DFT results

Task: estimate the HSE06 result for Pb2CdSnSe4 in R3m, no. 160 (+1.6% axial strain along [0001] at fixed cross-section).
Answer: lowest zone-center optical phonon frequency (negative if imaginary) 29.93 1/cm

Q: What does GGA-PBEsol give for CsCl-type BaTe (3 GPa)?
A: The cell volume per atom is 33.6 A^3/atom.
Experimentally, BaTe (Fm-3m) at ambient pressure has a volume of 42.62 Å³/atom (diffraction).

Q: What does r²SCAN give for ScZr2Al in I4/mmm, no. 139?
A: The heat of formation is -0.28 eV per atom.

Q: What does TASK give for Ac4SeS3Te2 in Cm, no. 8?
A: The theoretical bandgap energy is 3.54 eV.

Q: What does AM05 give for GaAlB2Sb4 in Pmm2, no. 25 (+1% (001) biaxial strain)?
A: The energy relative to the unstrained structure is 1.659 meV atom⁻¹ and the avg. in-plane stress (+ = tension) is 1.186 GPa.

Task: estimate the MVS result for In3Ga4P6As in R3m, no. 160 (+3% (0001) biaxial strain).
Answer: theoretical bandgap energy 1.36 eV

Q: What does LDA give for Ca3PN3 in P4/mmm (remark: doubtful: it includes the strain energy of another functional's geometry)?
A: The heat of formation is -0.97 eV per atom.

Task: estimate the DSH+SOC result for YAgOS in R-3m, no. 166.
Answer: theoretical bandgap energy 2.58 eV

Task: estimate the r²SCAN result for MgBeGe2P4 in I-4, no. 82 (lattice fixed to that of MgBeSn2P4).
Answer: lowest zone-center optical phonon frequency (negative if imaginary) 133.9 1/cm, orientationally averaged electronic relative permittivity εr,∞ 9.850 and orientationally averaged refractive index in the long-wavelength limit 3.139

Q: What does r²SCAN give for Ti2Si in I4/mcm, no. 140?
A: The e-ph resistivity at 300 K (I ∥ ab) is 34.94 uOhm cm, the c-axis electron-phonon resistivity at 300 K is 17.66 uOhm cm, the electron-phonon coupling parameter is 0.236 and the electron MFP at 300 K is 8.758 nm.

Q: What does r²SCAN give for orthorhombic NiSi in Pnma, no. 62 (uniaxially strained by -3% along [001])?
A: The electron-phonon coupling parameter is 0.206 and the electron MFP at 300 K is 16.37 nm.

Task: estimate the r²SCAN result for Cd2Al2O5 in Ima2.
Answer: theoretical bandgap energy 1.63 eV